FeIn2S4 in P-3m1 by r2SCAN+rVV10 (remark: without scattering by spins) -> a-axis lattice thermal conductivity at room temperature (r2SCAN, phonon BTE) 5.37 W/m-K, phonon thermal conductivity along b at room temperature from r²SCAN Boltzmann transport calculations 5.37 W/m-K, lattice thermal conductivity along the c axis at room temperature (BTE, r2SCAN) 0.85 W/m-K, Tr(κL)/3 of the isotopically pure material at room temperature (BTE, r2SCAN functional) 3.89 W/m-K, lattice thermal conductivity along the most conductive direction at room temperature (dispersion-corrected r2SCAN) 5.4 W/m-K [measured: FeIn2S4 (Fd-3m): thermal conductivity = 3.6 W/(m K) (polycrystal, 98% dense, 300 K, PPMS thermal transport option and laser flash)]
CaMg2As2 in P-3m1 by r2SCAN+rVV10 -> a-axis lattice thermal conductivity at room temperature (r2SCAN, phonon BTE) 7.74 W/m-K, phonon thermal conductivity along b at room temperature from r²SCAN Boltzmann transport calculations 7.74 W/m-K, lattice thermal conductivity along the c axis at room temperature (BTE, r2SCAN) 6.42 W/m-K, thermal-conductivity-weighted median phonon mean free path at room temperature from r2SCAN BTE calculations 28.9 nm, Tr(κL)/3 of the isotopically pure material at room temperature (BTE, r2SCAN functional) 7.40 W/m-K, four-phonon scattering fraction for heat-carrying modes at room temperature from the Boltzmann transport equation with r2SCAN 6.4 %